| Crystal | Space group | Case | Method | Volume [Å³ per atom] | experiment |
|---|---|---|---|---|---|
| beta-pyrochlore Os2CsO6 | - | +1.5% (001) biaxial strain | DFT (PBE) | 15.2 | - |
| AlGaIn2P4 | Cm | -1% (001) biaxial strain | DFT (PBEsol) | 22.4 | - |
| ScTaGe2Te2 | P4mm | - | DFT (PBEsol) | 20.2 | - |
| B2NP | P3m1 | at 2 GPa | rev-vdW-DF2 | 9.7 | - |
| CsO | P-62m | - | PBEsol+D3 | 23.6 | CsO (Immm): volume = 26.11 Å³/atom (diffraction) |
| YScInN3 | P3m1 | -1.6% biaxial strain in the (11-20) plane | DFT (PBEsol) | 12.3 | - |
| LuNbO4 | P21 | - | SCAN | 11.6 | - |
| SnHfO4 | P2_1/c | - | SevenNet-0 (machine-learned potential) | 12.7 | - |
| PbSc3C | Pm-3m | - | PET-MAD-S 1.6 (machine-learned potential) | 18.8 | - |
| Mg2Na2CS | P4mm | -1.5% (001) biaxial strain | DFT (PBEsol) | 17.6 | - |
| Ta3CrV2C6 | C2/m | +1.6% (100) biaxial strain | PET-OMat-S (machine-learned potential) | 10.4 | - |
| LaYAl2O6 | I-42m | - | SevenNet-l3i5 (machine-learned potential) | 10.8 | - |
| In2PBi | R3m | - | vdW-DF | 35.2 | - |
| Pd2GeSi | Pmc2_1 | - | DFT (PBEsol) | 15.2 | - |
| B2 ErZn | Pm-3m | - | DFT (r2SCAN) | 21.8 | - |
| ReCrSr2O6 | Fm-3m | -0.5% (001) biaxial strain | MACE-MPA-0 (machine-learned potential) | 12.4 | - |
| Heusler InAg2Li | - | uniaxial strain ε = -1% along [111] | DFT (r2SCAN) | 17.6 | unstrained InAg2Li (Fm-3m): volume = 17.72 Å³/atom (diffraction) |
| NiCu2Sb | Fm-3m | - | SevenNet-l3i5 (machine-learned potential) | 14.3 | - |
| NbTaO4 | Cmmm | - | DFT (r2SCAN) | 11.8 | - |
| AlGa3In4N8 | Pm | +1% (001) biaxial strain | PET-OMAD-S (machine-learned potential) | 13.3 | - |
| AgCuO4 | Amm2 | at 7.5 GPa | DFT (PBEsol) | 9.6 | - |
| CoMnIrSi | F-43m | - | vdW-DF-cx | 12.3 | - |
| Al2LuLaO6 | R32 | +1.2% (0001) biaxial strain | PET-MAD-S 1.6 (machine-learned potential) | 10.6 | - |
| Pb3SnTi2O9 | P4mm | - | DFT (PBEsol) | 12.9 | - |
| Ti2NiHfSi4 | P4/mmm | - | DFT (PBEsol) | 14.1 | - |
| WSi2 | P6/mmm | - | DFT (PBE) | 14.1 | WSi2 (I4/mmm): volume = 13.48 Å³/atom (diffraction) |
| C54 TiSi2 | Fddd | - | DFT (PBEsol) | 13.9 | volume = 14.14 Å³/atom (diffraction) |
| Li7NaO4 | P-43m | - | DFT (PBE) | 9.1 | - |
| RuS2 | P-3m1 | - | DFT (LDA) | 15.6 | RuS2 (Pa-3): volume = 14.72 Å³/atom (diffraction) |
| TiNbB2 | P4/mmm | - | PET-MAD-S 1.6 (machine-learned potential) | 12.0 | - |
| B2 AuMg | Pm-3m | - | DFT (PBE) | 18.1 | volume = 17.31 Å³/atom (diffraction) |
| Al2GaPAs2 | P3m1 | +0.75% (0001) biaxial strain | rSCAN | 22.3 | - |